crystal  symmetry  case  functional  result  observed
ScAuAg  P4/mmm  -  LDA  ΔE_f -0.7 eV per atom  -
Nb₁₁V  Cmmm  -  PET-OMat-S (machine-learned potential)  ΔE_f 0.0 eV per atom  -
Ga₃In₄As₄Sb₃  R3m  (0001) in-plane biaxial strain of -2%  PBEsol  mean atomic volume 28 Å³/atom  -
Zr₂MoC₂  P-6m2  -  r²SCAN  mean atomic volume 15 Å³/atom  -
CsGaSe2  Immm  at 8 GPa  PBEsol  median optical excitation energy 5.486 eV  -
Au₈Ag₃  C2/m  -  PBEsol  density of states within about 0.4 eV of the Fermi energy 0.272 states/eV per atom; arithmetic mean of the Voigt and Reuss shear moduli 31.06 GPa; Young's modulus (Voigt–Reuss–Hill average) 87.50 GPa; ν_H 0.408; polycrystalline longitudinal sound velocity 3.438 km s⁻¹; isotropic aggregate V_S 1.352 km s⁻¹  -
LaIn₂BiSe₄  P2/m  (010) in-plane biaxial strain of -1.2%  MACE-MPA-0 (machine-learned potential)  mean atomic volume 31 Å³/atom  -
SnSe  I4/m  +1.6% biaxial strain in the (001) plane, other dimensions held  PBEsol  calculated minimum vertical band gap 1.083 eV  unstrained SnSe (orthorhombic layered Pmcn, Pnma): smallest direct gap 1.05 eV (300 K, polarised white-light reflection/transmission)